First-principles data

Crystal  Space group  Case  Functional  Mean atomic volume [Å³ per atom]  lab value
Hf2RhIn  P4/mmm  -  r2SCAN meta-GGA  19.2  -
Sc4ZrO  C2/c  -  r2SCAN meta-GGA  19.9  -
YOsB4  Pbam  -  r2SCAN+rVV10  10.2  -
cubic AlP  -  -  r2SCAN meta-GGA  20.5  -
Ba2VS4  P2_1/m  -  r2SCAN meta-GGA  27.9  -
Li2CuW2O8  P-1  -  r2SCAN+U  10.7  volume 10.64 Å³/atom (diffraction)
La2Ag3  Cmcm  -  r2SCAN meta-GGA  26.4  -
Zn2Si2SbAs3  C2  -  r2SCAN+rVV10  22.6  -
Cu2MgSiSe2S2  Pmn2_1  -  r2SCAN+rVV10  20.0  -
TiTa2C2  C2/c  -  r2SCAN meta-GGA  12.7  -
Ir3Ge4  C2/m  -  r2SCAN meta-GGA  17.6  -
HeW44Mo20  Cm  nonmagnetic calculation  r2SCAN meta-GGA  15.7  -
Ho3ScO6  Ia-3  -  HSE06 hybrid DFT  13.9  -
YPt2Al2  I4/mmm  -  r2SCAN meta-GGA  18.4  -
BaPdAuBi2  P2_1/m  -  r2SCAN+rVV10  27.4  -
Ruddlesden-Popper Sr2TiO4  I4/mmm  -  r2SCAN+U+rVV10  13.5  volume 13.58 Å³/atom (diffraction)
CePtZn  Pnma  -  r2SCAN meta-GGA  20.6  -
Ag2Ta4O11  R-3c  -  r2SCAN meta-GGA  12.1  -
Zr3Sb  Cmcm  -  r2SCAN+rVV10  22.7  -
BaCu9Ge4  I4/mcm  -  DFT (PBEsol)  14.4  volume 14.91 Å³/atom (diffraction)
Ta2AlC MAX phase  -  -  r2SCAN meta-GGA  14.2  -
LiNiNbO4  P4_322  -  HSE06 hybrid DFT  11.0  -
Mg6GeO8  Fm-3m  -  HSE06 hybrid DFT  9.8  -
KLaS2  R-3m  -  HSE06 hybrid DFT  29.1  volume 28.79 Å³/atom (300 K, diffraction)